Computed values

We ran r2SCAN on In6AlP3As4 [R3m] and found that its average DOS within approximately ±0.4 eV of the Fermi level is 0.406 states/eV per atom. When In<sub>2</sub>Al<sub>2</sub>SbAs<sub>3</sub> [No. 65] is calculated with r2SCAN, the density ρ is 5.932 g cm⁻³, the mean nearest-neighbor separation is 2.758 angstrom, the unit-cell parameter a is 7.994 angstrom, the lattice parameter b is 11.27 angstrom, the c is 3.914 angstrom and the mean distance d<sub>avg</sub> of the 6 nearest atoms from the Sb site is 2.900 angstrom. We ran HSE06 on In<sub>3</sub>N<sub>2</sub>Sb [No. 157] and found that its average DOS within approximately ±0.4 eV of the Fermi level is 0.153 states/eV per atom. We ran PET-OMat-S (machine-learned potential) on Ti<sub>3</sub>Rh<sub>6</sub>Fe<sub>2</sub>Ir [No. 12] and found that its formation energy per atom is -0.5 eV per atom. We ran AM05+U on CaLaPTe [No. 160] and found that its average electron effective mass is 0.37 m0. When Sr<sub>2</sub>Bi<sub>2</sub>O<sub>2</sub>Se<sub>3</sub> [No. 12] is calculated with r2SCAN, the volume per atom is 25 Å³/atom. Experiment gives Sr2Bi2O2Se3 (P21/c) a volume of 24.33 Å³/atom (295 K, diffraction). When WBO<sub>4</sub> [No. 82] is calculated with PET-OMat-S (machine-learned potential) (remark: doubtful: it relaxed to a cell whose proportions differ from the given one's by over 8%), the second-order elastic constant C<sub>44</sub> is 11.65 GPa, the polycrystalline Poisson's ratio ν (Hill average) is 0.149, the polycrystalline longitudinal sound velocity is 3.088 km s⁻¹, the transverse sound velocity v<sub>t</sub> of the polycrystalline aggregate is 1.982 km s⁻¹ and the θ<sub>D</sub> from elastic constants is 258.7 K. We ran r2SCAN on Ta [Fm-3m] and found that its volume per atom is 19 Å³/atom. In experiments on Ta (P-421m), the volume is 18.44 Å³/atom (295 K, diffraction). We ran r2SCAN on GaPO4 [C2/m] and found that its density ρ is 4.093 g cm⁻³, its mean nearest-neighbor separation is 1.642 angstrom, its unit-cell parameter a is 10.51 angstrom, its lattice parameter b is 3.504 angstrom, its c is 7.450 angstrom and its β angle of the conventional unit cell is 103.1 °. In the lab, GaPO4 (P3121) shows a density of 3570 kg/m³. We ran WC on Pt<sub>2</sub>S<sub>3</sub>Te [No. 2] (at 2 GPa) and found that its average DOS within approximately ±0.4 eV of the Fermi level is 0.272 states/eV per atom. When C<sub>2</sub>I<sub>4</sub>O<sub>2</sub>Pt<sub>2</sub> [No. 15] (at 2 GPa) is calculated with HSE06+D3, the distance from carbon to the furthest atom in its first coordination sphere is 1.137 angstrom and the volumetric change is -15.94 %. We ran MS-PBEl on Mg2CdTe3 [I4/mmm] and found that its average DOS within approximately ±0.2 eV of the Fermi level is 0.163 states/eV per atom.